rhombohedral AlAs4In3 (space group R3m, rhombohedral), -1.5% biaxial strain in the (0001) plane
functional: DFT-PBE
unit-cell parameter a: 4.230 angstrom
lattice constant c: 42.46 angstrom
ρ_calc: 5.082 g cm⁻³
average nearest-neighbor distance: 2.581 angstrom
shortest As nearest-neighbour distance: 2.476 angstrom
maximum first-shell bond length around arsenic: 2.684 angstrom

L12 CuNi3, at 4 GPa
functional: EAM (force field)
lowest zone-center optical phonon frequency (negative if imaginary): 211.3 1/cm

orthorhombic NbO8TiV2 (space group Cmmm, orthorhombic)
functional: DFT (LDA)
remark: doubtful: it includes the strain energy of another functional's geometry
formation enthalpy: -3.02 eV/atom

Si2GeO6 (space group C222), -1.6% biaxial strain in the (001) plane
functional: DFT-PBEsol
E_strained − E_unstrained: 2.899 meV atom⁻¹
mean in-plane normal stress in the tension-positive convention: -1.838 GPa

CsCl-type AgI (space group Pm-3m, cubic)
functional: vdW-DF
energy relative to the P63mc phase: 265.8 meV atom⁻¹

orthorhombic S2Ti (space group Pca21, orthorhombic)
functional: DFT-PBE
effective mass of electrons: 1.10 m0
experiment: S2Ti (C6 (CdI2 type), P-3m1): electron mass = 1.5 m_e (9e+20 carriers per cm³, 298 K, n-type, slightly Ti-rich)

cubic Br4Sn (space group P-43m, cubic)
functional: rev-vdW-DF2
incompressibility: 6 GPa

monoclinic GePt8Si3 (space group P2/m, monoclinic), +0.5% biaxial strain in the (001) plane
functional: DFT (LDA)
N(E) within ~0.4 eV of E_F: 0.267 states/eV per atom

monoclinic Al5GaN3P3 (space group Cm, monoclinic)
functional: MACE-MPA-0 (machine-learned potential)
incompressibility: 109 GPa

beta1-Ni3Si, at 5 GPa
functional: DFT-PBEsol
remark: doubtful
N(E) within ~0.2 eV of E_F: 0.439 states/eV per atom

hexagonal Co6Ga6Mg (space group P6/mmm, hexagonal)
functional: DFT-PBE
magnetization M: 0.27 μB/atom

monoclinic PbSe2Te2Zn3 (space group Pm, monoclinic)
functional: SevenNet-l3i5 (machine-learned potential)
lowest zone-center optical phonon frequency (negative if imaginary): 10.77 1/cm

Cd4Te3Se (space group P-43m), +1.5% biaxial strain in the (111) plane
functional: PBE+D3(BJ)
remark: without LO-TO splitting
highest Γ-point phonon frequency: 164 1/cm

rhombohedral BiGeSbTe4 (space group R3m, rhombohedral)
functional: DFT-PBEsol
remark: doubtful
N(E) within ~0.2 eV of E_F: 0.212 states/eV per atom

tetragonal As2AuCu3 (space group P-4m2, tetragonal)
functional: MACE-MPA-0 (machine-learned potential)
lowest zone-center optical phonon frequency (negative if imaginary): 43.15 1/cm

tetragonal Cu2GaInSe4 (space group I-4, tetragonal), +3% biaxial strain in the (100) plane
functional: CHGNet 0.3.0 (machine-learned potential)
E_strained − E_unstrained: 3.124 meV atom⁻¹
mean in-plane normal stress in the tension-positive convention: 0.675 GPa

hexagonal FeSb (space group P63/mmc, hexagonal), spins ferromagnetic
functional: DFT-PBEsol
unit-cell parameter a: 3.962 angstrom
lattice constant c: 4.944 angstrom
ρ_calc: 8.777 g cm⁻³
average nearest-neighbor distance: 2.536 angstrom
experiment: FeSb (NiAs type, P63/mmc): a = 4.06, c = 5.13 Å; FeSb (hexagonal, P63/mmc): density = 8.05 g/cm³ (X-ray diffraction)

hexagonal Co3Cu (space group P-6m2, hexagonal)
functional: DFT-PBE
unit-cell parameter a: 2.499 angstrom
lattice constant c: 8.225 angstrom
ρ_calc: 8.968 g cm⁻³
average nearest-neighbor distance: 2.464 angstrom

orthorhombic Ga4Ni2O9 (space group Pbam, orthorhombic)
functional: PBE+U
maximum atom-resolved spin moment: 1.650 μB

tetragonal AlN2Sc (space group I41/amd, tetragonal)
functional: HSEsol
calculated bandgap energy: 2.06 eV

trigonal Mn2P2Sr (space group P-3m1, trigonal)
functional: DFT-PBEsol
N(E) within ~0.2 eV of E_F: 0.684 states/eV per atom
spin polarization near the Fermi level: 15.52 %
maximum atom-resolved spin moment: 1.758 μB

orthorhombic GeSi9 (space group Imm2, orthorhombic)
functional: PET-OMAD-S (machine-learned potential)
lowest zone-center optical phonon frequency (negative if imaginary): 92.97 1/cm

monoclinic Al2GaN3 (space group Pm, monoclinic), +1% uniaxial strain along [010], other dimensions held
functional: GLLB-SC
calculated bandgap energy: 4.69 eV
experiment: Al2GaN3 (alloy, P63mc): band gap = 4.87 eV (film, optical transmittance and reflectance)

monoclinic GePd2Si (space group P21, monoclinic), +3% biaxial strain in the (100) plane, other dimensions held
functional: DFT-PBEsol
N(E) within ~0.2 eV of E_F: 0.298 states/eV per atom
mean in-plane normal stress in the tension-positive convention: 7.250 GPa

rhombohedral BiGaN2 (space group R-3m, rhombohedral)
functional: optB88-vdW
formation enthalpy: 0.50 eV/atom

Ru5Ni3Ag2 (space group Cmmm)
functional: PET-OMat-S (machine-learned potential)
lowest zone-center optical phonon frequency (negative if imaginary): 63.10 1/cm

NaCl-type HLi, +3.6% shear strain between [110] and [001]
functional: HSE06@PBE
calculated minimum vertical band gap: 3.966 eV

tetragonal Hf2O6SnSr (space group P4/mmm, tetragonal)
functional: vdW-DF-C09
remark: doubtful
effective mass of electrons: 0.86 m0

orthorhombic CoEr2O4 (space group Cmce, orthorhombic)
functional: PBE+U
unit-cell parameter a: 5.278 angstrom
cell length b: 11.60 angstrom
lattice constant c: 5.638 angstrom

tetragonal AgHf2 (space group I4/mmm, tetragonal), at 1.5 GPa
functional: rev-vdW-DF2
lowest zone-center optical phonon frequency (negative if imaginary): 110.2 1/cm

cubic BaHg (space group Pm-3m, cubic), +1% biaxial strain in the (001) plane
functional: optB86b-vdW
atomic volume: 35.2 A^3/atom

MoSe4W, two-dimensional crystal
functional: HSE06@PBE
remark: doubtful: the step to a band edge, which was taken from another method's bands, may not hold here
calculated minimum vertical band gap: 2.094 eV